| Crystal | Space group | experiment | Functional | Result |
|---|---|---|---|---|
| potassium thallium gallium telluride K2TlGaTe4 | I-42m | - | HSE06 | computed least direct gap 1.23 eV; computed band gap with spin-orbit coupling 0.82 eV |
| thallium indium gallium telluride Tl2InGaTe4 | I-42m | Tl2InGaTe4 (alloy, I4/mcm): band gap 0.88 eV (photocurrent spectrum) | HSE06 | computed least direct gap 1.02 eV; computed band gap with spin-orbit coupling 0.81 eV |
| cadmium zinc arsenide CdZn2As2 | P4_2/nmc | - | HSE06 | computed least direct gap 0.76 eV; computed band gap with spin-orbit coupling 0.67 eV |
| Cu2GeO4Zn | I-42d | - | HSE06 | computed least direct gap 2.06 eV; computed band gap with spin-orbit coupling 2.05 eV; density 4.86 g/cm³; energy above competing phases 58 meV/atom |
| B8 magnesium telluride | - | MgTe (F-43m): band gap 3.6 eV; MgTe (phase not stated): band gap 3.6 eV | HSE06 | computed least direct gap 2.72 eV; computed band gap with spin-orbit coupling 1.24 eV |
| scandium molybdenum nitride Sc3MoN4 | P2/c | - | HSE06 | computed least direct gap 1.43 eV |
| copper magnesium indium sulfide CuMg2InS4 | I-42m | - | HSE06 | computed least direct gap 2.41 eV; computed band gap with spin-orbit coupling 2.39 eV |
| RaCO3 (radium carbonate) | P2_1/m | - | HSE06 | computed least direct gap 6.31 eV |
| AlB2BiO6 | P-31c | - | HSE06 | computed least direct gap 5.63 eV |
| Bi2MgCdZnI12 | P312 | - | HSE06 | computed least direct gap 3.25 eV |
| lead indium oxide PbIn15O24 | R-3 | - | HSE06 | computed least direct gap 1.35 eV; computed band gap with spin-orbit coupling 0.88 eV; density 7.27 g/cm³; energy above competing phases 19 meV/atom |
| indium tantalum fluoride InTaF6 | P2/c | - | HSE06 | computed least direct gap 4.67 eV |
| Ba2CaH6 | Cmce | - | HSE06 | computed least direct gap 3.40 eV |
| Ga2AlS4 | R-3m | - | HSE06 | computed least direct gap 2.64 eV; computed band gap with spin-orbit coupling 2.43 eV |
| ordered Mg0.25Cd0.75I2 | P6_3mc | - | HSE06+D3 | computed least direct gap 3.12 eV; density 5.65 g/cm³; energy above competing phases 3 meV/atom |
| CaZr2O5 | Cmcm | - | HSE06 | computed least direct gap 6.02 eV; density 4.28 g/cm³; energy above competing phases 18 meV/atom |